First-principles data

1. rock-salt ZrS in Fm-3m: MACE-MPA-0 (machine-learned potential) V/N 18 Å^3/atom [experimental value: ZrS (P4/nmm): volume 19.88 Å³/atom (diffraction)]
2. cubic HgZn2Sn in F-43m, at 3 GPa: PET-OMat-S (machine-learned potential) V/N 20 Å^3/atom
3. rhombohedral Ru2Co2NiSi10 in R3m, +1% biaxial strain in the (0001) plane: PBEsol V/N 14 Å^3/atom
4. trigonal Ge6S5Se in P-3m1: PBEsol formation energy from the elements -0.3 eV/atom
5. Ge5Si7 in P3m1: MACE-MPA-0 (machine-learned potential) bulk modulus K 80 GPa
6. iridium oxide, nanosheet, +1% biaxial strain in its plane: MACE-MPA-0 (machine-learned potential) lowest zone-center optical phonon frequency (negative if imaginary) 379.2 cm⁻¹
7. hexagonal zinc selenide in P63mc, on the lattice of ZnS: HSE06@PBE theoretical direct band gap 3.155 eV [experimental value: unstrained ZnSe (cubic, F-43m): band gap 2.67 eV (300 K)]
8. ilmenite AgSbO3 in R-3: PBE theoretical direct band gap 0.209 eV [experimental value: AgSbO3 (Fd-3m): band gap 2.3 eV (powder, spectroscopic ellipsometry)]
9. trigonal CaMg2Bi2 in P-3m1: PBEsol unit-cell parameter a 4.732 Å, unit-cell edge length c 7.593 Å, density 5.713 g/cm^3, mean nearest-neighbour (NN) spacing 2.986 Å [experimental value: a = 4.733, c = 7.678 Å (CaAl2Si2 type, trigonal, 300 K, neutron powder diffraction), density 5.8 g/cm³ (Al2CaSi2 type, direct density measurement)]
10. ordered Cd0.5Zn0.5Cl2, nanosheet, +2.4% biaxial strain in its plane: PBE conduction-band effective mass 0.46 m₀
11. orthorhombic RuNbO4 in Cmmm, +3.6% uniaxial strain along [100], other dimensions held: PBE D(E) averaged from about 0.2 eV below to about 0.2 eV above E_F 0.805 states/eV per atom
12. tetragonal TiNbO4 in P-421m: MACE-MPA-0 (machine-learned potential) G_VRH 73.82 GPa, VRH Young's modulus 196.6 GPa, second-order elastic constant C11 250.3 GPa, second-order elastic constant C12 170.3 GPa, second-order elastic constant C13 153.7 GPa, second-order elastic constant C33 300.1 GPa
13. Cr2TiS4 in C2/m, -2% uniaxial strain along [001]: SevenNet-0 (machine-learned potential) elastic strain energy 2.059 meV/atom, stress along the uniaxial loading direction (positive for tension) -1.897 GPa
14. beta-NaS in P63/mmc: r2SCAN unit-cell parameter a 4.443 Å, unit-cell edge length c 10.18 Å, density 2.101 g/cm^3, mean nearest-neighbour (NN) spacing 2.510 Å, shortest Na nearest-neighbor distance 2.782 Å [experimental value: a = 4.494, c = 10.228 Å (β, Li2O2 type, X-ray diffraction), density 2.05 g/cm³ (β, Li2O2 type)]
15. tetragonal ZnGeO2 in P4/nmm: rev-vdW-DF2 density 5.185 g/cm^3, mean nearest-neighbour (NN) spacing 2.025 Å, unit-cell parameter a 3.798 Å, unit-cell edge length c 7.550 Å, average distance from the Zn site to its 4 nearest neighbors 1.987 Å
16. WMo in Cmmm, -4.5% biaxial strain in the (001) plane, other dimensions held: EAM (force field) lowest zone-center optical phonon frequency (negative if imaginary) 153.0 cm⁻¹
17. trigonal Ru3Ir2Co in P-3m1: PBE (remark: doubtful: it includes the strain energy of another functional's geometry) formation energy from the elements 0.1 eV/atom
18. hexagonal potassium bromide in P63/mmc: GW (G0W0@PBEsol) theoretical direct band gap 6.968 eV [experimental value: KBr (Fm-3m): band gap 7.4 eV]
19. tetragonal CrAuZn2 in P4/mmm: LDA (VWN) (remark: not the ground state) theoretical bandgap energy 0.0 eV
20. tetragonal Pb2NbSnO6 in P4/mmm: r2SCAN density 8.796 g/cm^3, mean nearest-neighbour (NN) spacing 2.193 Å, unit-cell parameter a 4.093 Å, unit-cell edge length c 8.137 Å, average distance from the Nb site to its 6 nearest neighbors 2.025 Å
21. trigonal ordered Sn0.2Si0.8C in P3m1: PBE (remark: doubtful: it includes the strain energy of another functional's geometry) formation energy from the elements 0.1 eV/atom
22. HfReS2Se2, nanosheet, on the lattice of MoReS2Se2: PBEsol D(E) averaged from about 0.2 eV below to about 0.2 eV above E_F 0.502 states/eV per atom
23. purple plague (AuAl2): optB88-vdW V/N 19 Å^3/atom [experimental value: volume 18.00 Å³/atom (diffraction)]
24. tiemannite (mercury selenide): r2SCAN V/N 30 Å^3/atom [experimental value: volume 27.98 Å³/atom (diffraction)]
25. Ni6BSi2 in P-62m, +0.5% biaxial strain in the (0001) plane: PBEsol D(E) averaged from about 0.2 eV below to about 0.2 eV above E_F 0.464 states/eV per atom
26. ThB6 in Pm-3m, +0.8% biaxial strain in the (001) plane: r2SCAN V/N 10 Å^3/atom [experimental value: unstrained ThB6 (Pm-3m): volume 9.94 Å³/atom (diffraction)]
27. tetragonal CaCu2O4 in I41/a: PBEsol (remark: doubtful) harmonic average of the effective mass of holes over crystal directions 4.526 m₀
28. Sn4GeS5Se5 in P3m1: PBE+D3(BJ) formation energy from the elements -0.4 eV/atom
29. trigonal InBiSe in P3m1, +0.8% biaxial strain in the (0001) plane: PBE+D3(BJ) V/N 28 Å^3/atom
30. cubic magnesium silicide in Fm-3m: r2SCAN theoretical direct band gap 2.492 eV [experimental value: smallest direct gap 2.17 eV]
31. cubic cadmium thiogallate in Fd-3m, -2.4% uniaxial strain along [001]: HSE06@PBE theoretical direct band gap 2.495 eV [experimental value: unstrained CdGa2S4 (thiogallate, I-4): smallest direct gap 3.25 eV (300 K, forbidden transition, optical)]
32. GeSiCSn in Pm, -1.5% biaxial strain in the (010) plane, other dimensions held: LAK theoretical bandgap energy 0.0 eV